Calculated properties

wurtzite BSb | DFT-HSE06 | calculated electronic band gap: 1.3 eV
trigonal Eu2O2Se (space group P-3m1), -3% uniaxial strain along [11-20] | DFT-HSE06 (remark: doubtful) | calculated electronic band gap: 0.8 eV
monoclinic ordered Si0.5Sn0.5O2 (space group P2_1/c) | DFT-HSE06 | calculated electronic band gap: 4.1 eV
triclinic Zn3HgW2O8 (space group P1), -2.4% uniaxial strain along [001] | LC-ωPBE | calculated electronic band gap: 6.2 eV
hexagonal NbS (space group P-6m2), -2% biaxial strain in the (10-10) plane | WC+SOC | calculated electronic band gap: 0.0 eV
RbSnInBr4Cl2 (space group C2), -2.4% biaxial strain in the (001) plane | DFT-HSE06 | calculated electronic band gap: 3.0 eV
monoclinic ordered SiS0.5Se1.5 (space group Cm) | HSE12s | calculated electronic band gap: 2.9 eV
tetragonal Rb2NiO2 (space group I4/mmm) | r²SCAN50 (remark: doubtful: the step to a band edge, which was taken from another method's bands, may not hold here) | calculated electronic band gap: 7.4 eV
In3GaSe2S2 (space group R3m), -1% biaxial strain in the (0001) plane | HSE06+D3(BJ) | calculated electronic band gap: 1.7 eV
monoclinic Cu2Ga2Se3S (space group C2), at 2 GPa | GW (G0W0 from HSE06) | calculated electronic band gap: 1.6 eV [lab value: CuGaS0.5Se1.5 (alloy, I-42d) at ambient pressure: band gap = 1.87 eV (experimental value quoted from Samanta)]
orthorhombic ordered InTe0.5S0.5 (space group Pmn2_1), -1% uniaxial strain along [001] | B3LYP | calculated electronic band gap: 2.2 eV
monoclinic CuNbO3 (space group C2/m), +1.5% biaxial strain in the (100) plane | DFT-r2SCAN | calculated electronic band gap: 1.2 eV [lab value: unstrained CuNbO3 (C2/m): band gap = 2.0 eV (approximate value)]
weberite-type La3TaO7, -0.5% uniaxial strain along [100] | evGW0@r²SCAN | calculated electronic band gap: 5.7 eV [lab value: unstrained La3TaO7 (orthorhombic weberite, Cmcm): band gap = 4.6 eV]
VPt3 (space group Pm-3m), -1.5% uniaxial strain along [001] | DFT-r2SCAN | calculated electronic band gap: 0.0 eV
tetragonal Zr2Ir (space group I4/mcm), +4.5% shear strain between [100] and [001] | DFT-HSE06 | calculated electronic band gap: 0.0 eV [lab value: unstrained Zr2Ir (I4/mcm): band gap = 0 eV (a metal, no gap)]
trigonal InGa7Se6S2 (space group P3m1), at 2 GPa | HSE06+D3(BJ) | calculated electronic band gap: 1.7 eV
cubic NH4Cl (space group P-43m) | DD-r²SCANH | calculated electronic band gap: 8.5 eV
tetragonal Cu2AuIn (space group P4/mmm) | HISS | calculated electronic band gap: 0.0 eV
hexagonal CdPbSSe (space group P-6m2) | B1WC | calculated electronic band gap: 1.2 eV
In3Ga2AlSb6 (space group P3m1) | DFT-r2SCAN | calculated electronic band gap: 0.0 eV
orthorhombic Al6P2As3Sb (space group Pmm2) | HISS | calculated electronic band gap: 1.5 eV
rhombohedral IrAuCu2 (space group R3m) | DFT-PBEsol | calculated electronic band gap: 0.0 eV
rhombohedral CdIn4Sb4S (space group R3m) | DFT-HSE06 | calculated electronic band gap: 0.3 eV
orthorhombic KRbNa2Cd2Te4 (space group C222) | DFT-HSE06 | calculated electronic band gap: 1.8 eV